Simulation summary

Compound & Symmetry & Case & experiment & Method & Remark & Result \\
\hline
Zn$_{2}$CdAl$_{2}$Se$_{6}$ & #1 & - & - & DFT-r2SCAN & - & mean atomic volume 25.2 Å3/atom \\
AuGePSe & #160 & - & - & PET-OMat-S (machine-learned potential) & without LO-TO splitting & highest phonon wavenumber at q = 0 (without LO–TO splitting) 351 cm^-1 \\
SrCuInS$_{3}$ & #63 & - & - & M05-2X & - & computed band-gap energy 4.33 eV \\
lutetium orthovanadate (LuVO$_{4}$) & #63 & - & LuVO4 (I41/amd): highest zone-centre phonon 899 cm⁻¹ (Raman) & DFT-PBEsol & doubtful; without LO-TO splitting & highest phonon wavenumber at q = 0 (without LO–TO splitting) 935 cm^-1 \\
ordered In$_{0.25}$Ga$_{0.75}$P & #25 & - & - & DFT-PBEsol & - & mean atomic volume 21.3 Å3/atom \\
half-Heusler titanium nickel tin & - & - & Poisson's ratio 0.271 (half-Heusler, polycrystal, RUS), Debye temperature 417 K (calorimetric, low-temperature specific heat) & DFT-PBEsol & - & Hill-averaged Poisson ratio 0.273; v$_{L}$ (polycrystal) 5.655 km s⁻¹; v$_{t}$ (polycrystal) 3.160 km s⁻¹; Debye temperature from elastic wave velocities 408.5 K \\
ZrNbAlC & #164 & - & - & DFT-r2SCAN & - & mean atomic volume 15.9 Å3/atom \\
Pd$_{2}$AgSn & #123 & - & - & r2SCAN+rVV10 & doubtful & average v$_{F}$ 7.078 10⁵ m/s \\
Ir$_{4}$PdAuZn$_{6}$ & #139 & -1% uniaxial strain along [001] & - & DFT-HSE06 & - & computed band-gap energy 0.00 eV \\
ordered In$_{0.5}$Ga$_{0.5}$As$_{0.5}$P$_{0.5}$ & #9 & - & - & DFT-r2SCAN & - & ΔH$_{f}$ -0.43 eV atom⁻¹ \\
TaPd$_{3}$ & #59 & - & - & PBEsol+SOC & - & computed band-gap energy 0.00 eV \\
tantalum phosphide (TaP) & #109 & -2.4% uniaxial strain along [110], other dimensions held & - & SG4 & - & E(ε) − E(0) 14.87 meV/atom; uniaxial tensile stress (negative in compression) -13.15 GPa \\
VNiIrPt & Pmmm & - & - & DFT-PBEsol & - & min. optical phonon freq. at Γ (imag. as negative) 70.53 cm^-1 \\
silver aluminum selenide (AgAlSe$_{2}$) & #115 & - & AgAlSe2 (I-42d): volume 23.83 Å³/atom (diffraction) & PET-MAD-S 1.6 (machine-learned potential) & - & mean atomic volume 24.5 Å3/atom \\
A-type lanthanum oxide & - & +3% uniaxial strain along [11-20] & unstrained La2O3 (Ia-3): volume 18.62 Å³/atom (diffraction) & DFT-r2SCAN & - & mean atomic volume 16.5 Å3/atom \\
Be$_{2}$Ti & #191 & - & - & DFT-r2SCAN & - & ab-plane ρ × λ 9.662 10⁻¹⁶ Ω m²; ρ × λ parallel to the c axis 7.522 10⁻¹⁶ Ω m² \\